r²SCAN+rVV10 predicts that tetragonal Ag2HgSnSe4 in I-42m has a total magnetic moment per atom of 0.0 μB/atom.
r2SCAN gives NaBa2CaHf3TaO12 in P1 a shear modulus of 92 GPa and a Young's modulus of 227 GPa.
r²SCAN+U gives orthorhombic CuCrO4 in Cmcm a formation enthalpy of -1.4 eV/atom.
r2SCAN gives tetragonal ordered CuIn0.5Ga0.5S2 in I-42m a total magnetic moment per atom of 0.0 μB/atom.
r2SCAN gives orthorhombic Bi2WO6 in Pbcn a formation enthalpy of -1.8 eV/atom. Experiment gives Bi2WO6 (Pca21) a formation enthalpy of -1441 kJ/mol (oxide-melt solution calorimetry).
r2SCAN gives the tetragonal PrMo2Si2C (001) surface in P4/mmm (same facet, different termination) a surface formation energy of 1.6 J/m².
r²SCAN+rVV10 predicts that triclinic Ca3SiO4Br2 in P-1 has a shear modulus of 21 GPa and a Young's modulus of 55 GPa.
HSE06, on the structure from r²SCAN predicts that monoclinic CuMo2O7 in C2 has an ε_∞ of 4.80.
r²SCAN+rVV10 predicts that BaSrTi2O6 in R3m has a volume of 12 A^3/atom.
r²SCAN+U predicts that Tl5V3O12 in C2/c (temperature: 300) has a lattice thermal conductivity along the most conductive direction at 300 K (BTE, r2SCAN+U) of 0.78 W/mK, an average lattice thermal conductivity of the isotopically pure crystal at 300 K (BTE, r2SCAN+U) of 0.69 W/mK, a Γ_4ph/Γ_total of heat-carrying phonons at 300 K (r2SCAN+U, BTE) of 25.3 %, a mean free path at which the normalized cumulative κ_ph reaches 0.5 at 300 K in r²SCAN+U BTE calculations of 1.0 nm, a BTE-calculated LTC along the a axis at 300 K using r2SCAN+U of 0.69 W/mK and a lattice contribution to the thermal conductivity along b at 300 K (Peierls–Boltzmann equation, r2SCAN with a Hubbard U correction) of 0.60 W/mK.
r²SCAN+U predicts that CrV2O4 in Imma has a formation enthalpy of -2.3 eV/atom.
HSE06 gives CoTaO4 in P21/c a calculated bandgap energy of 3.3 eV.
r2SCAN gives claudetite (As2O3) in P21/c an ε_∞ of 3.75.
r²SCAN, harmonic predicts that orthorhombic MgCu2Ge in Cmcm has a r2SCAN wavenumber of the lowest Γ-point optical phonon (negative when imaginary) of 63 1/cm, a maximum Γ-point phonon frequency ω_max (r²SCAN, no non-analytic term correction) of 271 1/cm, a DFT (r2SCAN) frequency of the lowest-lying period-doubling lattice mode (imaginary taken as negative) of 39 1/cm, a max. imag. phonon freq. (r2SCAN, listed as negative, 0 if none) of 0 1/cm, a highest phonon frequency calculated with r2SCAN of 271 1/cm and a r²SCAN mean phonon frequency of 163 1/cm.
r2SCAN predicts that tetragonal Li2BeSiS4 in P-42c has a mass per unit volume of 2.11 g cm⁻³, a decomposition energy (negative if stable) of 32 meV per atom and a cohesive energy of 4.12 eV/atom.
r²SCAN+rVV10 predicts that tetragonal InRh3S6 in I4_1/amd has a volume of 19 A^3/atom.